Calculated properties

[r2SCAN] CoHfV₂ (space group Cm): mean atomic volume = 15 Å3/atom
[r2SCAN] MoN (space group P3m1): mean atomic volume = 10 Å3/atom [lab value: MoN (P63mc): volume 10.01 Å³/atom (diffraction)]
[r²SCAN+D4] Ag2HgGeTe4 (space group I-42m): mean atomic volume = 32 Å3/atom
[r²SCAN+U] Ni₂O₆SiTi (space group P2₁/c): mean atomic volume = 10 Å3/atom
[r²SCAN+rVV10] HfO₄Pb₂ (space group Pbam): mean atomic volume = 18 Å3/atom
[r²SCAN+rVV10] ordered Sn₀.₈Si₀.₂O₂ (space group P2₁): mean atomic volume = 12 Å3/atom
[r2SCAN] Fe₂InTh₂ (space group P6̄m2): mean atomic volume = 24 Å3/atom
[r2SCAN] Fe₆La₁₂Sb (space group Im3̄): mean atomic volume = 29 Å3/atom